Compound & Symmetry & Case & Functional & Remark & Result & measured \\
\hline
magnesium orthosilicate (Mg2SiO4) & Fddd, #70 & (0 1 0) facet, t_film = 11.6 Å & r2SCAN+D3(BJ) & - & ionization potential 7.60 eV & - \\
Ag7Au2 & P-62m, #189 & - & PET-OMat-S (machine-learned potential) & - & elastic constant C44 11.86 GPa; Poisson's ratio (Hill average) 0.402; longitudinal speed of sound in a polycrystal 3.235 km/s; transverse speed of sound in a polycrystal 1.312 km/s; elastic Debye temperature 168.8 K & - \\
Bi4Au3AgCs8 & C2/m, #12 & - & r2SCAN meta-GGA & - & electron effective mass 0.23 m_e & - \\
Au3CuGa2 & Pmmn & - & DFT (PBEsol) & - & bulk modulus 131 GPa & - \\
4H-tin disulfide & - & - & r2SCAN+D3(BJ) & - & theoretical widest gap near the Fermi level 1.590 eV; theoretical gap between filled and empty levels 1.590 eV & band gap 2.22 eV (4-layer polytype, optical absorption) \\
Bi2Rh2Sr & P21/m, #11 & - & r2SCAN meta-GGA & - & density of states within about 0.2 eV of the Fermi level 0.584 states/eV per atom & - \\
Bi2O2Se & C2/c & (100) surface, 4.1 Å film & r2SCAN+D4 & - & surface energy 0.32 J/m2 & - \\
RuO2 & P42/mnm & - & DFT-LDA & - & density of states within about 0.4 eV of the Fermi level 0.696 states/eV per atom & - \\
InAg3Mg2 & Cmmm, #65 & neutral H interstitial, 36-atom supercell, elemental reference states & DFT (PBEsol) & - & formation energy 0.43 eV & - \\
InNiNb4C2 & P-6m2, #187 & - & DFT (PBEsol) & without LO-TO splitting & highest zone-center phonon 640 cm-1 & - \\
RhTeBr & - & two-dimensional (2D) nanosheet & HSE06 hybrid DFT & - & theoretical widest gap near the Fermi level 2.141 eV; theoretical gap between filled and empty levels 2.141 eV & - \\
ZrNi2Si & P63/mmc & (10-10) surface, 6.8 Å film & HSE06 hybrid DFT & doubtful: it includes the strain energy of another functional's geometry & surface energy 2.66 J/m2 & - \\
TiPdGe & P31m & V substituting for Ti, 1 in 9 & r2SCAN meta-GGA & - & density of states within about 0.4 eV of the Fermi level 0.602 states/eV per atom & - \\
Nb2ZrSnS8 & P2/m, #10 & - & r2SCAN+D3(BJ) & - & lattice constant a 6.272 Å; lattice constant b 3.514 Å; lattice constant c 11.63 Å & - \\
ZrAuIn & P63/mmc & - & HSE06 hybrid DFT & - & density of states within about 0.2 eV of the Fermi level 0.267 states/eV per atom & - \\
ScYS3 & Cmcm, #63 & - & DFT (PBEsol) & - & formation energy -2.08 eV/atom & - \\